DFT results

Compound & Symmetry & Case & Functional & Remark & Result & measured \\
\hline
In$_{2}$GaP$_{2}$Sb & Imm2 & substitutional silicon impurity at the gallium site, 1 in every 5 substituted & DFT-HSE06 & - & calculated maximum gap around the Fermi energy 0.978 eV; calculated E$_{gap}$ (HOMO-LUMO) 0.000 eV & - \\
TiSi$_{2}$C$_{3}$ & Cm & substitutional gallium impurity at the silicon site (site 1 of 4), 1 in every 16 substituted & DFT-HSE06 & - & calculated maximum gap around the Fermi energy 1.324 eV; calculated E$_{gap}$ (HOMO-LUMO) 0.755 eV; cell spin magnetic moment 1 μB; largest atomic spin magnetic moment 0.282 μB & - \\
In2Si2O7 & C2/m & Hf substituting for In, 1 in 6 & DFT-PBEsol & - & calculated maximum gap around the Fermi energy 2.818 eV; calculated E$_{gap}$ (HOMO-LUMO) 0.000 eV & - \\
AlPSe$_{3}$ & C2/m & neutral selenium-on-phosphorus antisite, 30 atoms per supercell & SCAN+rVV10 & - & calculated maximum gap around the Fermi energy 0.515 eV; calculated E$_{gap}$ (HOMO-LUMO) 0.389 eV & - \\
Ga$_{7}$P$_{6}$As & R3m & neutral copper in an interstitial position, 42 atoms per supercell & DFT-HSE06 & - & calculated maximum gap around the Fermi energy 1.387 eV; calculated E$_{gap}$ (HOMO-LUMO) 0.000 eV & - \\
NiTa2O6 & P42/mnm & Ag substituting for Ni, 1 in 4 & r2SCAN0 & doubtful: the moment doesn't fit the electron count, so bands are partly filled on this k-mesh & calculated maximum gap around the Fermi energy 3.072 eV; calculated E$_{gap}$ (HOMO-LUMO) 0.000 eV; cell spin magnetic moment 6 μB; largest atomic spin magnetic moment 1.798 μB & - \\
geikielite (magnesium titanate) & - & substitutional lutetium impurity at the magnesium site, 1 in every 8 substituted & HISS & - & calculated maximum gap around the Fermi energy 3.473 eV; calculated E$_{gap}$ (HOMO-LUMO) 2.781 eV; cell spin magnetic moment 1 μB; largest atomic spin magnetic moment 0.738 μB & undoped MgTiO3 (R-3): band gap = 3.7 eV (298 K) \\
monoclinic wolframite scandium niobate & - & substitutional lead impurity at the scandium site, 1 in every 4 substituted & DFT-HSE06 & doubtful & calculated maximum gap around the Fermi energy 2.229 eV & undoped ScNbO4 (monoclinic wolframite-type, P2/c): band gap = 4.8 eV (powder, UV-vis diffuse reflectance) \\